Task: estimate the r²SCAN+rVV10 result for CsTlAsH (P3m1).
Answer: V$_{zz}$ at the As nucleus 20.5 ×10²¹ V/m², EFG asymmetry (As) 0.00, absolute value of eQV_zz/h at the arsenic nucleus 154 MHz, As NQR frequency ν$_{NQR}$ (highest line) 77.2 MHz, V$_{zz}$ at the H nucleus 1.31 ×10²¹ V/m² and EFG asymmetry (H) 0.00

Task: estimate the r2SCAN meta-GGA result for TiCr$_2$B$_2$ (I4/mmm).
Answer: electronic DOS at the Fermi energy 0.36 per eV per atom

Task: estimate the r²SCAN+rVV10 result for PrAuBi$_2$ (P4/nmm).
Answer: CIELAB lightness L* 83, CIELAB a* -1, colour coordinate b* 1 and chroma C* 2

Q: What does r2SCAN meta-GGA give for Cs$_2$ZnRu(CN)$_6$ (Fm-3m)?
A: The r²SCAN energy gap without spin-orbit interaction is 4.94 eV.

Q: What does r2SCAN meta-GGA give for Sr$_3$Si$_5$ (Fdd2)?
A: The average QTAIM atomic volume of Sr is 20.0 Å3 and the average QTAIM atomic volume of Si is 29.0 Å3.

Task: estimate the r2SCAN meta-GGA result for Sc$_3$Ru$_2$Ir (P4/mmm).
Answer: position of the reflectivity dip 460 nm and dip reflectivity R$_{dip}$ 38 %

Task: estimate the r²SCAN+U result for Ba$_3$FeSbO$_7$ (I4mm).
Answer: bulk modulus B$_0$ 102 GPa

Task: estimate the r²SCAN+rVV10 result for Pb$_2$TeBr$_2$ (P-3m1).
Answer: electron eff. mass (ab plane) 0.20 m_0 and m$_e$* along c 32 m_0

Task: estimate the HSE06 hybrid DFT result for Na$_2$TlPuF$_6$ (R3).
Answer: theoretical minimum direct band gap 3.79 eV

Task: estimate the r2SCAN meta-GGA result for Na7O2Br3 (I4/mmm).
Answer: Na–O nearest-neighbor distance 2.25 Å and Na–Br nearest-neighbor distance 2.93 Å

Q: What does r2SCAN meta-GGA give for Ca$_6$Co(CN$_2$)$_2$N$_3$ (P2$_1$2$_1$2)?
A: The enthalpy of formation is -0.97 eV per atom.

Task: estimate the r2SCAN meta-GGA result for La$_6$Mg$_4$Pd$_{13}$ (Im-3m).
Answer: R(450 nm) 43 %, R(550 nm) 51 %, R(633 nm) 51 % and R(650 nm) 50 %

Q: What does r²SCAN+rVV10 give for C3H4AgN3 (Pna21)?
A: The mean Bader charge on silver atoms is 0.59 e, the mean Bader charge on carbon atoms is 0.71 e, the mean Bader charge on nitrogen atoms is -0.97 e and the mean Bader charge on hydrogen atoms is 0.04 e.

Q: What does r2SCAN meta-GGA give for La$_4$Cu$_3$Ge (Pmm2)?
A: The V$_{zz}$ at the Ge nucleus is -4.05 ×10²¹ V/m², the EFG asymmetry (Ge) is 0.78, the absolute value of eQV_zz/h at the germanium nucleus is 19.2 MHz and the Ge NQR frequency ν$_{NQR}$ (highest line) is 3.04 MHz.

Task: estimate the r²SCAN + spin-orbit coupling result for KAg$_2$AsO$_4$ (I-42m).
Answer: spin splitting of the valence band 0.00 meV and SOC-induced conduction-band spin splitting 0.00 meV

Q: What does r2SCAN meta-GGA give for Ir$_2$ZnSn$_2$ (P-3m1)?
A: The bulk modulus B$_0$ is 159 GPa.

Q: What does r2SCAN meta-GGA give for Mg$_2$Si$_2$As$_3$P (C2)?
A: The mean Bader charge on magnesium atoms is 1.60 e, the mean Bader charge on silicon atoms is 1.59 e, the mean Bader charge on arsenic atoms is -1.51 e and the mean Bader charge on phosphorus atoms is -1.86 e.

Task: estimate the r2SCAN meta-GGA result for Mg$_7$Zr (P-6m2).
Answer: resistivity–mean free path product along the worst axis 16.7 ×10⁻¹⁶ Ω m² and current spin polarization 5 %

Q: What does r2SCAN meta-GGA give for LaPt2Ge3 (I4/mmm)?
A: The R(450 nm) is 47 %, the R(550 nm) is 43 %, the R(633 nm) is 48 % and the R(650 nm) is 48 %.

Q: What does r2SCAN meta-GGA give for Mg$_8$Ir$_2$Sn (Immm)?
A: The Mg–Ir nearest-neighbor distance is 2.69 Å, the distance between nearest magnesium atoms is 2.69 Å and the Mg–Sn nearest-neighbor distance is 2.97 Å.

Task: estimate the r²SCAN+rVV10 result for C$_{10}$H$_8$ClN$_3$O$_2$ (P-1).
Answer: volume 10.6 Å³ per atom
Experimentally, it has a volume of 11.29 Å³/atom (294 K, diffraction).

Q: What does r²SCAN+rVV10 give for Cl6GeInTl (P312)?
A: The volume is 29.7 Å³ per atom.

Task: estimate the r²SCAN+rVV10 result for Rb3CaCe3Se8 (R-3m).
Answer: average QTAIM atomic volume of Rb 29.6 Å3, average QTAIM atomic volume of Ca 14.1 Å3, average QTAIM atomic volume of Ce 20.1 Å3 and average QTAIM atomic volume of Se 40.3 Å3

Q: What does HSE06 hybrid DFT give for K3YTh2S6 (C2/m)?
A: The theoretical VBM–CBM gap is 0.00 eV.

Task: estimate the r2SCAN meta-GGA result for Ti$_4$Sn(PO$_4$)$_6$ (R-3).
Answer: Pugh ratio (K/G) 1.27, longitudinal wave speed c$_L$ 6.68 km/s, S-wave velocity V$_S$ 4.15 km/s, v$_m$ 4.57 km/s, Debye temperature 579 K and minimum lattice thermal conductivity κ$_{min}$ 1.5 W/(m·K)

Task: estimate the r2SCAN meta-GGA result for BaCoZnGa2 (P4/mmm).
Answer: Co–Ga nearest-neighbor distance 2.32 Å, Co–Zn nearest-neighbor distance 2.40 Å and Ba–Zn nearest-neighbor distance 3.28 Å

Task: estimate the r2SCAN meta-GGA result for Ca3Cu3Si (C2/m).
Answer: enthalpy of formation -0.24 eV per atom

Task: estimate the r2SCAN meta-GGA result for Nb$_5$Ge$_2$Sb (I4/mcm).
Answer: n(Nb 4d) per atom summed over filled states 4.4, centroid of the occupied Nb 4d PDOS (E$_F$ = 0) -2.63 eV, n(Ge 4s) per atom summed over filled states 1.2, centroid of the occupied Ge 4s PDOS (E$_F$ = 0) -10.00 eV, n(Ge 4p) per atom summed over filled states 2.8 and centroid of the occupied Ge 4p PDOS (E$_F$ = 0) -4.10 eV

Task: estimate the r2SCAN meta-GGA result for D019 Co$_3$Pt.
Answer: bulk modulus B$_0$ 229 GPa

Q: What does r2SCAN meta-GGA give for Ca$_5$Ge$_5$Si$_2$ (C2/m)?
A: The resistivity–mean free path product along the worst axis is 52.7 ×10⁻¹⁶ Ω m².

Q: What does r²SCAN shifted to the HSE06 gap give for orthorhombic lutetium molybdate?
A: The direct absorption edge (α = 1 μm⁻¹) is 5.57 eV, the theoretical absorption edge offset above E$_g$ is 0.09 eV, the direct absorption edge (α = 10 μm⁻¹) is 5.73 eV, the α at 589 nm (direct transitions only) is 0.00 per μm and the limiting efficiency of a 0.5-micrometre-thick solar cell based on the direct absorption spectrum is 0.0 %.

Q: What does r2SCAN meta-GGA give for Y$_2$Pt$_4$Ga$_3$Al (P-4m2)?
A: The Pt–Ga nearest-neighbor distance is 2.46 Å, the Pt–Al nearest-neighbor distance is 2.54 Å and the Y–Pt nearest-neighbor distance is 3.14 Å.